[DD-r2SCANH with spin-orbit coupling] tetragonal CsReO4 (I41/amd): computed bandgap = 8.16 eV
[r2SCAN meta-GGA] Fe3GaSi2 (P212121): computed bandgap = 0.00 eV
[G0W0 with spin-orbit coupling] AgHg2BSe4 (I-4): computed bandgap = 0.39 eV
[HSEsol] La24In7SbO48 (Cm): computed bandgap = 3.19 eV
[HSE06 hybrid DFT] SrPb3S4 (R-3m): computed bandgap = 1.43 eV
[HSE06 hybrid DFT] ZnAu2F8 (P21/c): computed bandgap = 3.92 eV
[HSE06 hybrid DFT] La2GaN3 (C2/c): computed bandgap = 2.62 eV
[HSE06 hybrid DFT] La2SnO5 (Pnma): computed bandgap = 4.62 eV
[HSE06 hybrid DFT] InAsSe (Pnma): computed bandgap = 1.33 eV
[HSE06 hybrid DFT] (H3O)4HfTaF12 (P-1): computed bandgap = 2.42 eV
[HSE06 hybrid DFT] Sn2OF2 (C2/m): computed bandgap = 3.13 eV
[HSEsol] beta-Ga2Se3: computed bandgap = 2.10 eV [measured: band gap 1.96 eV (β, 300 K, indirect, electroabsorption)]
[r2SCAN meta-GGA] NaBrO2 (P21/c): computed bandgap = 2.44 eV
[r2SCAN meta-GGA] Ta3WC2 (P-3m1): computed bandgap = 0.00 eV
[r2SCAN+rVV10] ordered ZnTe0.2Se0.8 (I-4m2): computed bandgap = 1.55 eV
[HSE06 hybrid DFT] PdAl7W12O48 (P1): computed bandgap = 2.51 eV
[HSE06 hybrid DFT] BeAl2SiN4 (Pmn21): computed bandgap = 6.41 eV
[G0W0 with spin-orbit coupling] BaSn3S4 (Pm): computed bandgap = 1.44 eV
[r2SCAN meta-GGA] Pt5HgP (P4/mmm): computed bandgap = 0.00 eV
[HSE06 hybrid DFT] Li16Fe8B7CO32 (C2): computed bandgap = 1.52 eV
[r2SCAN+rVV10] Ba2SiTe2S2 (P21/m): computed bandgap = 1.75 eV
[HSE06 hybrid DFT] CuMgInTe3 (Cm): computed bandgap = 1.41 eV
[HSE06 hybrid DFT] SrGeO3 (P-1): computed bandgap = 5.15 eV [measured: SrGeO3 (cubic perovskite, Pm-3m): band gap 2.7 eV]
[r2SCAN+rVV10] SnTaS2 (P63/mmc): computed bandgap = 0.00 eV [measured: band gap 0 eV (a metal, no gap)]